Simulation summary

r2SCAN predicts that tetragonal Sr$_7$Ru$_3$O$_{13}$ [P4/mmm] has an average volume per atom of 14.1 Å3/atom.
r2SCAN gives tetragonal Fe$_3$Co$_2$Al [P4/mmm] an average volume per atom of 11.5 Å3/atom.
r2SCAN gives tetragonal SrAuIn$_6$ [P4/mmm] an average volume per atom of 26.9 Å3/atom.
r2SCAN+rVV10 predicts that monoclinic Sb$_8$O$_8$BrCl$_3$F$_4$ [Pm] has an average volume per atom of 21.4 Å3/atom.
r2SCAN gives DyTa4Hg5 [Cmmm] an average volume per atom of 20.6 Å3/atom.
r2SCAN+rVV10 gives monoclinic LiMg$_{11}$HgAu$_5$Al$_6$O$_{24}$ [P2/m] an average volume per atom of 10.2 Å3/atom.
r2SCAN gives NaNiF3 [Cmcm] an average volume per atom of 10.9 Å3/atom. In experiments on it, the volume is 11.26 Å³/atom (293 K, diffraction).
r2SCANh predicts that monoclinic ordered In$_{0.4}$Al$_{0.6}$As [C2] has an average volume per atom of 24.7 Å3/atom.
r2SCAN+rVV10 gives trigonal SrMg$_2$As$_2$ [P$\bar{3}$m1] an average volume per atom of 24.8 Å3/atom.
r2SCAN+U+rVV10 predicts that tetragonal CuMg$_3$O$_4$ [P4$_1$22] has an average volume per atom of 9.3 Å3/atom.
r2SCAN gives tetragonal Ba$_3$HfNb$_4$O$_{15}$ [P4bm] an average volume per atom of 14.1 Å3/atom.
HSE06 predicts that cubic ordered ZnSe$_{0.25}$S$_{0.75}$ [P$\bar{4}$3m] has an average volume per atom of 20.7 Å3/atom.
r2SCAN gives cubic antiperovskite rubidium auride oxide an average volume per atom of 33.9 Å3/atom. In the lab, Rb3AuO (Pm-3m) shows a volume of 33.29 Å³/atom (diffraction).
HSE06 predicts that orthorhombic molybdic anhydride [Cmcm] (spin-unpolarized) has an average volume per atom of 14.2 Å3/atom. In the lab, MoO3 (Pnma) shows a volume of 12.68 Å³/atom (diffraction).
r2SCAN gives SrYTiN3 [C2/c] an average volume per atom of 15.4 Å3/atom.
r2SCAN+rVV10 predicts that rhombohedral AlGeSe$_3$ [R$\bar{3}$] has an average volume per atom of 23.1 Å3/atom.
r2SCAN gives NbNCl [Pmmn] an average volume per atom of 18.5 Å3/atom.
r2SCAN gives rhombohedral lutetium triiodide [R$\bar{3}$c] an average volume per atom of 40.4 Å3/atom.
r2SCAN gives SrSn2 [P-3m1] an average volume per atom of 33.1 Å3/atom.
r2SCAN predicts that orthorhombic CdIn$_2$GeN$_4$ [Pmn2$_1$] has an average volume per atom of 14.3 Å3/atom.
HSE06 gives Cu2Ti3Nb2O12 [P-1] an average volume per atom of 12.3 Å3/atom.
r2SCAN predicts that CaCoIn4 [Pmma] has an average volume per atom of 22.2 Å3/atom.
r2SCAN predicts that orthorhombic zirconium orthogermanate [Cmmm] has an average volume per atom of 11.1 Å3/atom. When ZrGeO4 (I41/a) is measured, the volume is 10.41 Å³/atom (diffraction).
r2SCAN predicts that TiOF [P4/mmm] has an average volume per atom of 10.7 Å3/atom.
r2SCAN predicts that cubic Ca$_2$Te$_2$O$_7$ [Fd$\bar{3}$m] has an average volume per atom of 13.6 Å3/atom.
r2SCAN+U gives orthorhombic Ni$_2$(SeO$_3$)F$_2$ [Pnma] an average volume per atom of 11.7 Å3/atom.
r2SCAN predicts that SrCaMg4BiSb3 [P21/m] has an average volume per atom of 30.8 Å3/atom.
r2SCAN predicts that tetragonal La$_3$Cu$_2$O$_4$Se$_2$ [I4/mmm] has an average volume per atom of 18.3 Å3/atom.
r2SCAN+rVV10 predicts that monoclinic barium iodate [Cc] has an average volume per atom of 16.6 Å3/atom.
r2SCAN predicts that tetragonal Sr$_8$Ti$_8$N$_{15}$ [P$\bar{4}$m2] has an average volume per atom of 15.0 Å3/atom.
r2SCAN predicts that orthorhombic dibarium titanate [Pnma] has an average volume per atom of 20.2 Å3/atom. As measured, Ba2TiO4 (P21/c) has a volume of 17.65 Å³/atom (diffraction).
r2SCAN+rVV10 gives TlCu2SbSe4 [P3121] an average volume per atom of 25.5 Å3/atom.